Simulation summary

## Bi2Te3 (P-3m1)
r2SCAN+rVV10 results
volume: 35.6 Å³ per atom
measured: Bi2Te3 (R-3m): volume 33.87 Å³/atom (diffraction)

## Be2Si2As3P (C2)
r²SCAN results
volume: 18.3 Å³ per atom